First-principles data

SOGGA gives tetragonal BaAu2In2 [I4/mmm] a DOS within ~0.2 eV of EF of 0.586 states/eV per atom.
r²SCAN gives cubic MnCo3 [Pm-3m] a net magnetic moment μ of 2.26 μB/atom. As measured, Co0.75Mn0.25 (alloy, Fm-3m) has a saturation moment per atom of 0.5 μB (magnetisation).
MACE-MPA-0+D3(BJ) (machine-learned potential) gives rhombohedral PbBi2SnO6 [R3] (remark: doubtful: the cell is unstable against strain in DFT) a C11 of 136.0 GPa, a C12 of 127.3 GPa, a C13 of 59.64 GPa, a C33 of 69.65 GPa and a C44 of 26.42 GPa.
r²SCAN gives monoclinic Ni10SnSb [C2/m] a heat of formation of -0.02 eV/atom.
SG4 gives BaSr2CaSe2S2 [P2/m] (remark: doubtful) a conduction-band effective mass of 0.40 m_0.
r2SCAN+SOC predicts that orthorhombic ZnGaSnSb3 [Imm2] has a mean atomic volume of 30.7 Å³ per atom.
LDA gives tetragonal WVPd4 [P4/mmm] (remark: doubtful: it includes the strain energy of another functional's geometry) a heat of formation of -0.19 eV/atom.
LDA predicts that monoclinic TiHfMoSi6 [P2] has a DOS within ~0.2 eV of EF of 0.267 states/eV per atom.